Calculated properties

Formula	Space group	Case	Theory	Result	expt.
Au1 Li1 P2	C2/m	substitutional antimony impurity at the phosphorus site (Sb_P), doped with 8.33% antimony	hybrid DFT (HSE06)	lattice constant a 9.296 Å; lattice constant b 3.322 Å; lattice constant c 5.725 Å; mean distance from the doped site to its 6 nearest neighbours 2.716 Å; change in volume per atom 2.771 %	-
chalcopyrite zinc silicon phosphide	-	-	DFT-PBEsol	lattice constant a 5.358 Å; lattice constant c 10.46 Å	a = 5.4, c = 10.44 Å
Au6 Ca1 Ga2	P-31m	-	DFT (r2SCAN)	lattice constant a 5.663 Å; lattice constant c 6.927 Å	-
SnGeO4	Pmmm	Sb substituting for Sn (site 2 of 2), 1 in 6	DFT (r2SCAN)	lattice constant a 3.058 Å; lattice constant b 6.526 Å; lattice constant c 6.564 Å; mean distance from the doped site to its 6 nearest neighbours 1.979 Å; change in volume per atom 1.453 %	-